Crystal  Space group  Case  Method  Remark  Work function [eV]  expt.
α-bismuth(0001) surface  -  15.5 Å film  PBEsol+D3(BJ)  -  4.08  Bi (rhombohedral, R-3m): work function 4.34 eV
cubic iridium dioxide(0 0 1) surface  Pa-3  12.2 Å film  revPBE  -  5.30  -
ZrTaC2  R-3m  (11-20) surface, 9.6 Å film  DFT-LDA  -  3.56  -
tetragonal diplatinum silicide(1 0 1) surface  -  9.8 Å film  DFT (PBEsol)  -  5.04  Pt2Si (I4/mmm): work function 5.17 eV (photoemission in ultrahigh vacuum)
Ni  Fm-3m  (001) surface, 3.5 Å film  DFT (PBE)  -  5.02  work function 5.22 eV ((001) face)
orthorhombic Sc3RuC4(1 0 0) surface  Immm  8.2 Å film  r2SCAN meta-GGA  -  3.58  -
NaBi  -  (110) film, about 12 Å thick ({100} on the underlying cubic axes), with Li for the outermost Na  PBE+rVV10L  -  4.10  -
orthorhombic iron tetraboride(0 0 1) surface  Pnnm  4.5 Å film  DFT-LDA  doubtful  5.64  -
Sr2N  R-3m  (11-20) surface, 3.8 Å film  r2SCAN+D3(BJ)  -  1.83  -
AgCd  -  (11-20) slab, about 8 Å thick, with Au for the outermost Ag  revPBE  -  3.66  -
CaGa  Cmcm  (100) surface, 3.9 Å film  vdW-DF-cx  -  1.45  -
L10 NiCu  P4/mmm  (110) surface, 10.6 Å film  DFT (PBE)  -  4.83  -
FeCo  Cmmm  (010) surface, 16.2 Å film  DFT (PBE)  -  4.86  -
cubic MnCrGe2(1 1 0) surface  Fm-3m  4.1 Å film  DFT-LDA  -  4.90  -
Mo4SSeTe6  -  neutral Mo vacancy (next to 2 Mo, 1 S and 5 Te) in a sheet, 24-atom cell  r2SCAN meta-GGA  -  4.93  -
Ti2CN  R-3m  (11-20) surface, 6.0 Å film  r2SCAN meta-GGA  -  3.61  -
cubic titanium(0 0 1) surface  Fm-3m  14.2 Å film  DFT (PBE)  -  3.78  Ti (hcp, P63/mmc): work function 4.17 eV (298.15 K)
monoclinic Co3Ni2(0 0 1) surface  C2/m  11.6 Å film  DFT (PBEsol)  -  4.58  -
tetragonal LaOs2Si2(1 0 0) surface  I4/mmm  8.4 Å film  WC  -  4.02  -
rhombohedral Ti2Pt2GeSi(11-20) surface  R3m  4.2 Å film  DFT (PBE)  -  4.05  -
MgCdZn2O4  Amm2  (010) surface, 11.8 Å film  DFT-LDA  -  5.78  -
FeSi-type AuBe(0 0 1) surface  -  7.0 Å film  PBEsol+D3(BJ)  -  4.31  -
orthorhombic HfZrC(1 0 0) surface  Pmn21  8.3 Å film  DFT (PBEsol)  -  3.19  -
TaPbSe2  P-6m2  (11-20) surface, 8.5 Å film  DFT (PBE)  -  4.04  -
europium(II) oxide  -  (110) slab, about 9 Å thick, with Gd for the outermost Eu  r2SCAN meta-GGA  doubtful  3.26  -
cubic BeAlB(1 1 0) surface  F-43m  3.5 Å film  PBE+D3(BJ)  doubtful  3.99  -
hexagonal hafnium diselenide  P63/mmc  2D form, 4 layers  DFT-LDA  -  5.98  HfSe2 (phase not stated): work function 5.5 eV (6-monolayer MBE film on AlN)
B1 scandium mononitride(1 1 0) surface  -  7.9 Å film  DFT (PBEsol)  -  3.21  -
orthorhombic ordered Hf0.5Ti0.5Si2(0 1 0) surface  Amm2  3.6 Å film  DFT (PBEsol)  -  4.49  -
ZrTi3N4  C2/m  (010) surface, 7.6 Å film  r2SCAN+D3(BJ)  -  2.76  -
monoclinic TiGeSi(0 0 1) surface  P2/c  9.1 Å film  DFT-LDA  -  4.78  -
tetragonal RhAuPb4(1 0 0) surface  I422  7.0 Å film  DFT (PBEsol)  -  3.63  -